Compound; Space group; System; experiment; Functional; Remark; Result
MgCd2SSe2; Immm, No. 71; -; -; PBEsol; -; mean atomic volume 20.9 Å³ per atom
Cu3Al4; R-3m, No. 166; -; -; HSE06; -; density of states within about 0.4 eV of the Fermi energy 0.268 states/eV per atom
ordered TiFeRhGa0.5Al0.5; P-4m2, No. 115; Sc-for-Ti substitution (site 2 of 2), site fraction 1/8; -; LDA; -; computed energy separation between the highest filled and lowest empty states 0.000 eV
In3GaP4; R3m; Si substituting for P (site 4 of 8), 1 in 24; -; PBEsol; -; substitution energy 1.69 eV
Ni3InAl2; P4/mmm, No. 123; (110) facet, 4.1 Å slab; -; r2SCAN; -; workfunction 4.67 eV
Zn2YIn3Ge2N8; C2; -; -; r2SCAN; -; "density 6.209 g/cc; average nearest-neighbor distance 1.976 Å; a 6.799 Å; b 9.498 Å; c lattice constant 6.805 Å; interaxial angle β in the conventional cell 90.07 deg"
Zr2Si; I4/mcm, No. 140; La-for-Zr substitution, site fraction 1/16; -; r2SCAN; -; density of states within about 0.4 eV of the Fermi energy 0.609 states/eV per atom
V2W5; C2/m, No. 12; (001) facet, 6.9 Å slab; -; HISS; doubtful: it includes the strain energy of another functional's geometry; specific surface energy 4.40 J/m²
Fe3As; Pm-3m; (111) surface, 4.1 Å film; -; r²SCAN+rVV10; -; "density of states within about 0.2 eV of the Fermi energy 1.054 states/eV per atom; largest local spin magnetic moment μ_spin 3.025 μB"
P4SeS5; P1; -; -; r²SCAN+D3(BJ); -; mean atomic volume 23.0 Å³ per atom
TaW7; P-4m2, No. 115; Nb-for-Ta substitution, site fraction 1/4; -; SevenNet-0 (machine-learned potential); -; substitution energy 0.22 eV
Cs2PtF6; P-3m1, No. 164; (10-10) facet, 10.7 Å slab; -; HSEsol; -; computed minimum vertical band gap 4.885 eV
V6Mo2Mn; C2/m, No. 12; (010) facet, 8.5 Å slab; -; r2SCAN; -; workfunction 4.87 eV
Y2ZrAs3; I4/mmm, No. 139; (110) facet, 11.2 Å slab; -; LDA; -; density of states within about 0.2 eV of the Fermi energy 0.293 states/eV per atom
PuBi; Fm-3m, No. 225; Y-for-Pu substitution, site fraction 1/16; -; r2SCAN; -; "density of states within about 0.4 eV of the Fermi energy 1.223 states/eV per atom; spin polarization near EF 93.47 %; cell spin magnetic moment 75.17 μB; largest local spin magnetic moment μ_spin 5.163 μB"
Rb2InBiBr5Cl; P1; -; -; PET-MAD-S 1.6 (machine-learned potential); -; "largest normal-mode wavenumber at the simulation cell's Brillouin-zone center 186.3 cm^-1; energy of mixing ΔE_mix (reference states: Rb2InBiCl6 and Rb2InBiBr6, both in space group R3) -0.324 meV per atom"
Fe3Co3Ga2; Pmmm, No. 47; -; -; PBEsol+DMFT; -; "max. long-lived d moment (PM state) 2.464 μB; largest instantaneous d-shell magnetic moment 2.700 μB"
RbZnI3; C2/m, No. 12; -; -; r²SCAN+D3(BJ)+SOC; -; me* 0.39 m_0
InSb3S2Te4; P1, No. 1; neutral S-on-Te antisite defect (next to 1 S, 3 Sb and 2 Te), cell size N_atoms = 30; -; HSE06+D3(BJ); -; "computed largest energy gap near the Fermi level 0.722 eV; computed energy separation between the highest filled and lowest empty states 0.722 eV"
ordered Hf0.5Ti0.5Al2; F-43m, No. 216; Zn-for-Al substitution, site fraction 1/32; -; PBEsol; -; density of states within about 0.4 eV of the Fermi energy 0.423 states/eV per atom
ordered In0.2Al0.8P0.4As0.6; Cm, No. 8; -; -; r2SCAN; -; "computed largest energy gap near the Fermi level 1.816 eV; computed energy separation between the highest filled and lowest empty states 1.816 eV"
ordered In0.875Ga0.125Te0.375Se0.625; P3m1, No. 156; S-for-Se substitution (site 2 of 5), site fraction 1/15; -; rVV10; -; computed energy separation between the highest filled and lowest empty states 0.055 eV
Mg2ZrRh; F-43m; Sn substituting for Mg (next to 4 Mg and 4 Zr), 1 in 16; -; HSE06; -; density of states within about 0.4 eV of the Fermi energy 0.645 states/eV per atom
MgBeSe2; P3m1, No. 156; (11-20) facet, 5.8 Å slab; -; PBE0@PBE; -; computed energy band gap 4.48 eV
CaAuP; P63/mmc; Sn substituting for P, 1 in 8; -; LDA; doubtful: it includes the strain energy of another functional's geometry; substitution energy 1.13 eV
Ga2S2Te; I4_1md, No. 109; Se-for-Te substitution, site fraction 1/6; -; HSE06; doubtful: it includes the strain energy of another functional's geometry; substitution energy -0.35 eV
YHBr2; R3m, No. 160; -; -; PBE0; -; "computed largest energy gap near the Fermi level 5.329 eV; computed energy separation between the highest filled and lowest empty states 5.329 eV"
Ca2ScAg3; P4/mmm, No. 123; neutral Ag vacancy (13-fold site), 24 atoms per supercell, pure elements as reference; -; HSE06; doubtful: it includes the strain energy of another functional's geometry; ΔEf 1.32 eV
Ni2Sn3; -; (0001) film, about 12 Å thick, with In for the outermost Sn; -; HSE06; -; workfunction 3.82 eV
ZrB12; Fm-3m, No. 225; (001) facet, 11.0 Å slab; -; PBEsol; -; density of states within about 0.2 eV of the Fermi energy 0.168 states/eV per atom
ZrRu; Cmcm; -; ZrRu (Pm-3m): volume 17.21 Å³/atom (diffraction); r²SCAN+rVV10; -; mean atomic volume 17.5 Å³ per atom
InGaNAs; R3m, No. 160; (11-20) facet, 3.7 Å slab; -; LDA; doubtful: it includes the strain energy of another functional's geometry; specific surface energy 0.39 J/m²